Calculated properties

Mo₂N [P3̄1m] (on the lattice of Ta2N) was studied in PBEsol+DMFT, where its calculated energy band gap equals 0.00 eV. In the lab, unstrained Mo2N (phase not stated) shows a band gap of 0 eV (a metal, no gap).
Within r2SCAN, V2Rh2ZnIn [P4mm] is found to have a maximum zone-centre vibrational frequency of the computational cell of 327.9 cm-1 and an excess enthalpy over a mechanical mixture of P4/nmm VRhZn and P4/nmm VRhIn of 50.44 meV atom⁻¹.
Within LDA, Hf6TeSe3 [Amm2] (+0.5% biaxial strain in the (001) plane) is found to have a D(E) averaged from about 0.2 eV below to about 0.2 eV above EF of 0.389 states/eV per atom.
Ge₇C [Amm2] (-1.6% biaxial strain in the (001) plane) was studied in HSE06, where its D(E) averaged from about 0.2 eV below to about 0.2 eV above EF equals 0.043 states/eV per atom, its strain-induced change in total energy equals 5.154 meV atom⁻¹ and its average in-plane stress (tensile positive) equals -2.689 GPa.
BaSr₂MgAg₂ [I4mm] was studied in HISS, where its D(E) averaged from about 0.4 eV below to about 0.4 eV above EF equals 0.726 states/eV per atom and its excess enthalpy over a mechanical mixture of P4/mmm Ba₃MgAg₂ and P4/mmm Sr₃MgAg₂ equals 3.935 meV atom⁻¹.
TiRh₃ [R3̄m] was studied in HSE06, where its cell volume per atom equals 13.7 Å^3/atom. As measured, TiRh3 (Pm-3m) has a volume of 13.96 Å³/atom (diffraction).
Within PBEsol, ordered Hg₀.₅Zn₀.₅S [Pna2₁] (-1% biaxial strain in the (001) plane) is found to have a lowest q = 0 optical phonon frequency ν_opt (minus sign if imaginary) of 30.84 cm-1.
Within LAK, Ag2AuIn [R3m] (on the lattice of Ag2ZnIn) is found to have a calculated energy band gap of 0.00 eV.
Within r2SCAN, Ti₂CAs [R3m] is found to have a total-energy difference E − E_P63/mmc of 63.67 meV atom⁻¹.
AlGa₃N₃As [Cm] (on the lattice of AlGa3N3P) was studied in HSE06, where its calculated energy band gap equals 0.00 eV.
Within Tersoff (force field), Si₃C [Pmn2₁] (-1.5% biaxial strain in the (100) plane) is found to have a strain-induced change in total energy of 6.860 meV atom⁻¹ and an average in-plane stress (tensile positive) of -5.222 GPa.
Within PBEsol, ZrAu₂Al [Fm3̄m] (remark: without LO-TO splitting) is found to have an ω_max(Γ) of 200 cm-1.
PdPt₃Zn₄ [P4/mmm] was studied in HSE06, where its calculated energy band gap equals 0.00 eV.
In₃AlN₃Sb [R3m] was studied in SCAN, where its D(E) averaged from about 0.2 eV below to about 0.2 eV above EF equals 0.148 states/eV per atom.
Within rMS-RPBEl, LuAuOSe [Cmme] is found to have a calculated minimum vertical band gap of 0.475 eV.
Within LDA, Cs₂KZrOH₅ [I4mm] is found to have a calculated minimum vertical band gap of 2.121 eV.
Within r²SCAN+D3(BJ), ZrAs₂O₆F₂ [P3̄m1] is found to have a calculated energy band gap of 4.58 eV.
Within r2SCAN, RhCuAs [F4̄3m] is found to have an E_form of -0.14 eV atom⁻¹.
Within HSE06, NiRh3Al8 [Pm-3m] is found to have a cell volume per atom of 16.1 Å^3/atom.
Within OFR2, MgAuPtAl [F4̄3m] (on the lattice of MgRhPtAl) is found to have a D(E) averaged from about 0.2 eV below to about 0.2 eV above EF of 0.262 states/eV per atom and a Fermi velocity averaged over the Fermi surface of 12.01 10⁵ m/s.
MgCu2SiSeTe3 [Cm] (+0.75% biaxial strain in the (001) plane) was studied in HSE06, where its calculated energy band gap equals 1.63 eV.
Within r2SCAN, Y2ScInN4 [Pmmm] is found to have a distance from In to its farthest first-shell neighbor of 2.449 Å.
Within HSE06, ordered Mg₀.₄Hg₀.₂Zn₀.₄S [R3m] (on the lattice of Mg2HgZn2Se5) is found to have a mean nearest-neighbour (NN) spacing of 2.520 Å and a mean distance d_avg of the 4 nearest atoms from the S site of 2.555 Å.
ordered Ga₀.₂₅Al₀.₇₅Sb [Pm] was studied in PET-OMAD-S (machine-learned potential), where its modulus of rigidity (Hill average) equals 26.46 GPa, its modulus of elasticity (Hill average) equals 67.51 GPa, its νH equals 0.276, its estimated Vickers hardness (empirical correlation) equals 3.995 GPa, its longitudinal sound velocity vl (polycrystalline) equals 4.325 km/s and its shear sound speed (polycrystalline) equals 2.407 km/s.